Calculated properties

According to GFN1-xTB (tight binding), hexagonal Se1 Zr1 [P63mc] has a V/N of 26.6 Å^3/atom.

According to r2SCAN meta-GGA, L21 VNi2Al has a V/N of 11.9 Å^3/atom.

At the SCAN+rVV10 level, tetragonal Mo1 Ta1 W1 Zr1 [P4mm] shows a V/N of 17.3 Å^3/atom.

According to DFT (PBEsol), cubic Ga1 Nb1 Rh1 Ru1 [F-43m] has a V/N of 14.5 Å^3/atom.

According to HSE06 hybrid DFT, TaNbPt2Pd8 [C2/m] (+4.5% uniaxial strain along [100]) has a V/N of 15.4 Å^3/atom.

According to r2SCAN meta-GGA, monoclinic Cu1 Sn1 [P2/m] (remark: doubtful: it relaxed to a cell whose proportions differ from the given one's by over 8%) has a V/N of 19.5 Å^3/atom. In the lab, Cu1 Sn1 (P63/mmc) shows a volume of 19.33 Å³/atom (diffraction).

At the MS-B86bl level, rhombohedral Al3 As3 In2 P2 [R3m] (at 3 GPa) shows a V/N of 23.5 Å^3/atom.

According to GFN1-xTB (tight binding), tetragonal PtS (remark: doubtful: it relaxed to a cell whose proportions differ from the given one's by over 8%) has a V/N of 18.6 Å^3/atom. When it is measured, the volume is 18.36 Å³/atom (diffraction).